Formula  Space group  Case  experiment  Theory  Remark  Result
cubic AlBiO₃  -  at 10 GPa  AlBiO3 (perovskite, R3c) at ambient pressure: density 8.201 g/cm³ (from unit-cell volume)  r2SCAN  -  unit-cell edge length a 3.703 angstrom; mass per unit volume 9.284 g/cc; mean nearest-neighbor separation 2.005 angstrom; shortest Al–X distance (X in the first shell) 1.852 angstrom; first-shell Al bond distance (max.) 1.852 angstrom; volumetric strain -4.238 %
Co3NiCu4  C2  -0.5% biaxial strain in the (100) plane  -  PBEsol  -  net magnetization 0.63 μB per atom
Cu2BrI  Pmc21  on the lattice of Cu2ClI  -  PBE  -  Voigt–Reuss–Hill shear modulus 11.33 GPa; VRH Young's modulus 31.90 GPa
Ca₂Cl₂O₂Zn  I4/mmm, No. 139  -  -  PBEsol  -  unit-cell edge length a 3.950 angstrom; lattice constant c 14.40 angstrom; mass per unit volume 3.671 g/cc; mean nearest-neighbor separation 2.314 angstrom; shortest Zn–X distance (X in the first shell) 1.975 angstrom; first-shell Zn bond distance (max.) 1.975 angstrom
ZnGeN2  Ima2  -  -  revPBE  -  N(E) within ~0.2 eV of EF 0.022 states/eV per atom
AlGe₂O₆Ta  P4/mmm, No. 123  -  -  rSCAN  -  CBM effective mass 0.27 mₑ
ordered In₀.₇₅Ga₀.₂₅Se  -  two-dimensional crystal  -  HSE06@PBE  doubtful  electron affinity χ 4.03 eV
PbCl2-type CaF₂  -  -  a = 6.018, b = 3.614, c = 7.023 Å (single crystal, single-crystal X-ray diffraction, on the paper's own axes); CaF2 (cubic, Fm-3m): density 3.18 g/cm³ (293 K)  PBE  -  mass per unit volume 3.342 g/cc; mean nearest-neighbor separation 2.334 angstrom; unit-cell edge length a 6.007 angstrom; lattice parameter b 3.648 angstrom; lattice constant c 7.081 angstrom; average distance from the Ca site to its 7 nearest neighbors 2.369 angstrom
ordered Cd₀.₅Zn₀.₅F₂  Cmmm, No. 65  at 9 GPa  -  PBEsol  -  frequency of the lowest Γ-point optical mode (negative values denote imaginary frequencies) -88.67 cm-1
CdCl₂ (cadmium chloride)  R3̄m, No. 166  ε_biax = +1.5% in the (0001) plane  unstrained CdCl2 (R-3m): band gap 6.4 eV (single crystal, near-normal-incidence reflectance)  HSE06@PBE  -  calculated electronic band gap 4.60 eV
ordered Hf₀.₂₅Zr₀.₅Ti₀.₂₅O₂  Cmm2, No. 35  ε_biax = -4.5% in the (001) plane  -  r2SCAN  -  first-shell O bond distance (max.) 2.118 angstrom; ε⊥ (normal to the (001) plane) 3.401 %
MgTi₁₁Si₈ (magnesium titanium silicide)  P4/m, No. 83  -  -  PET-MAD-S 1.6 (machine-learned potential)  -  average volume per atom 15.4 Å³ per atom